First-principles data

Crystal  Space group  Case  Method  Remark  Result  experiment
monoclinic lithium metazirconate  C2/c  -  HSE06@PBE  -  theoretical energy band gap 5.8 eV  smallest direct gap = 5.5 eV (powder, UV-vis diffuse reflectance)
Sn2GeSe6  -  sheet  DFT-PBE  -  electron affinity 5.6 eV  -
SnSSe  -  sheet  HSE06@PBE  doubtful  electron affinity 5.0 eV  -
Y2Ti2O3S3  P-4m2  under an applied pressure of 7.5 GPa  DFT-PBE  -  D(E) averaged from about 0.2 eV below to about 0.2 eV above E_F 0.495 states/eV per atom; spin polarization P close to the Fermi level -12.35 %; largest atomic spin magnetic moment 0.239 μ_B  -
RbLuO2  R-3m  -  PBE0@PBE  -  theoretical energy band gap 6.0 eV  -
InGa3SeS3  P3m1  -1% uniaxial strain along [0001]  PET-OMAD-S+D3(BJ) (machine-learned potential)  -  strain energy 0.374 meV atom⁻¹; uniaxial stress (tension positive) -0.567 GPa  -
ZrVAs2Cl2  -  sheet  DFT (LDA)  doubtful  workfunction 5.2 eV  -
TiMoB3  Cmcm  -  DFT-PBEsol  -  theoretical energy band gap 0.0 eV  -
Tl2FeGeTe4  I-42m  -  PET-OMat-S (machine-learned potential)  -  ΔH_f -0.1 eV per atom  -
InNi3  I4/mmm  -  SevenNet-l3i5 (machine-learned potential)  without LO-TO splitting  highest optical phonon frequency at Γ 239 cm^-1  -
TaNb2N3  Amm2  uniaxially strained by +3% along [010]  DFT-PBEsol  -  D(E) averaged from about 0.2 eV below to about 0.2 eV above E_F 0.079 states/eV per atom; strain energy 14.56 meV atom⁻¹; uniaxial stress (tension positive) 14.63 GPa  -
In6AsSb5  P3m1  under biaxial strain of +2% in the (0001) plane  DFT-PBEsol  -  strain energy 7.048 meV atom⁻¹; average in-plane stress (tensile positive) 1.646 GPa  -
VS (vanadium(II) sulfide)  P-6m2  -  MS2  -  V/N 13 Å3/atom  VS (P63/mmc): volume = 14.21 Å³/atom (diffraction)
HgZnS2  R3m  at 4 GPa  Stillinger-Weber (force field)  -  V/N 21 Å3/atom  -
ordered CsGeBr1.5I1.5  Pmmm  -  DFT-PBE  -  D_calc 4.321 g/cm^3; mean NN distance 3.111 angstrom; a 5.614 angstrom; b lattice parameter 5.869 angstrom; lattice parameter c 12.03 angstrom; average distance from the Ge site to its 6 nearest neighbors 2.916 angstrom  -
Zr10AlGaSi6  P-31m  -  DFT-PBEsol  -  V/N 18 Å3/atom  -
Pb2TiSnO6  P4mm  uniaxially strained by +2% along [110]  DFT (LDA)  doubtful: it relaxed to a cell whose proportions differ from the given one's by over 8%  strain energy 2.181 meV atom⁻¹; uniaxial stress (tension positive) 2.945 GPa  -
Pb2HfSnO6  P4/mmm  -  DFT-PBEsol  -  D_calc 9.757 g/cm^3; mean NN distance 2.207 angstrom; a 4.109 angstrom; lattice parameter c 8.141 angstrom; average distance from the Sn site to its 6 nearest neighbors 2.042 angstrom  -
dhcp palladium  -  -  TPSS  -  V/N 15 Å3/atom  Pd (Fm-3m): volume = 14.75 Å³/atom (diffraction)
infinite-layer CaFeO2  P4/mmm  -  DFT-r2SCAN  -  D(E) averaged from about 0.2 eV below to about 0.2 eV above E_F 0.324 states/eV per atom; mean Fermi speed 3.936 10⁵ m/s; spin polarization P close to the Fermi level -66.43 %; largest atomic spin magnetic moment 3.216 μ_B  -
MgSnN2 (magnesium tin nitride)  P3m1  under an applied pressure of 5 GPa  DFT-PBEsol  -  a 3.382 angstrom; lattice parameter c 5.461 angstrom; D_calc 5.252 g/cm^3; mean NN distance 2.025 angstrom; min. Mg–1NN distance 2.035 angstrom; maximum distance from Mg to its first-shell neighbors 2.100 angstrom  -
GeS2 (germanium(IV) sulfide)  -  2D sheet, in-plane uniaxial ε = +1.5%, ⊥ shortest lattice translation  DFT-r2SCAN  -  strain energy 2.318 meV atom⁻¹; in-plane uniaxial stress (+ tensile, − compressive) 1.260 N/m  -
PbCrO3  Pm-3m  with the lattice vectors of PbVO3  DFT-PBE  -  mean NN distance 2.115 angstrom; average distance from the Cr site to its 6 nearest neighbors 1.954 angstrom  -
W3ReS7Te  P3m1  -  rVV10  -  D(E) averaged from about 0.4 eV below to about 0.4 eV above E_F 0.164 states/eV per atom  -
zinc-blende CuCl  F-43m  -  DFT-PBE  -  elastic constant C44 15.12 GPa; aggregate shear-wave velocity V_S 1.592 km/s; Θ_D (elastic) 197.2 K  C44 = 14.5 GPa (sphalerite, 300 K), transverse speed of sound = 1.456 km/s (zincblende, Hill average from single-crystal stiffnesses, ultrasonic pulse), Debye temperature = 240 K (sphalerite, 300 K)
V2GaO4  Fd-3m  -2% biaxial strain in the (110) plane  PET-MAD-S 1.6 (machine-learned potential)  -  V/N 10 Å3/atom  -
zinc-blende aluminium antimonide  -  with the lattice vectors of GaSb  optB86b-vdW  -  theoretical minimum direct band gap 1.515 eV  unstrained AlSb (zincblende, F-43m): smallest direct gap = 2.3 eV (295 K, critical point E0, electroreflectance)
calcium chromite spinel  -  spin polarization neglected  LDA+U  doubtful: it includes the strain energy of another functional's geometry  E − E(FM start) 3097 meV per Cr atom  -
Ca3Hf3Cd2C2  P-4m2  under biaxial strain of -3% in the (001) plane  CHGNet 0.3.0 (machine-learned potential)  -  V/N 21 Å3/atom  -
HgZn2Sn3P6  P-4m2  under biaxial strain of -1% in the (110) plane  DFT-PBE  -  strain energy 1.408 meV atom⁻¹; average in-plane stress (tensile positive) -0.931 GPa  -
CoAuC2Se2  Pc  under biaxial strain of -0.5% in the (001) plane  DFT-PBE  -  strain energy 0.485 meV atom⁻¹; average in-plane stress (tensile positive) -1.148 GPa  -
Ta5Co11  P4mm  -  DFT-PBEsol  -  theoretical energy band gap 0.0 eV  -